Calculated properties

TaNbP2 in Imm2, neutral P vacancy (next to 4 Nb and 2 Ta), under -2% of biaxial strain in the (001) plane ({001} on the underlying tetragonal axes), 36-atom cell, from the pure elements
functional: DFT-PBEsol
remark: doubtful: it includes the strain energy of another functional's geometry
formation energy: 4.44 eV

As4S3Se3, sheet
functional: DFT-r2SCAN
remark: doubtful
electron affinity: 3.62 eV

MgPb4SnS6 (magnesium lead tin sulfide) in P2/m
functional: SevenNet-l3i5 (machine-learned potential)
remark: without LO-TO splitting
highest zone-center phonon frequency: 258 cm⁻¹

vacancy-ordered double perovskite dicesium tin hexaiodide
functional: DFT (LDA)
volume: 38.8 Å³ per atom
experiment: volume = 43.67 Å³/atom (293 K, diffraction)

NbPS in Immm, (0 0 1) slab, 17.9 Å film
functional: PET-OMAD-S (machine-learned potential)
surface energy: 1.42 J/m²

GeO8SiZn4 in P3m1, nitrogen dopant on an oxygen site (site 3 of 4), 1 in 16
functional: DFT-PBEsol
net spin moment of the cell: 1 μB
largest spin moment on one atom: 0.185 μB

zinc metasilicate (ZnSiO3) in Cm, neutral silicon-on-zinc antisite (site 2 of 2), 30-atom cell
functional: DFT-PBEsol
mean outward shift of the defect site's first shell of neighbours: -0.139 Å
largest shift of a host atom: 1.092 Å

AsGa2InP2 in Cm, (0 1 0) slab, 6.0 Å film
functional: vdW-DF
computed smallest direct gap: 1.017 eV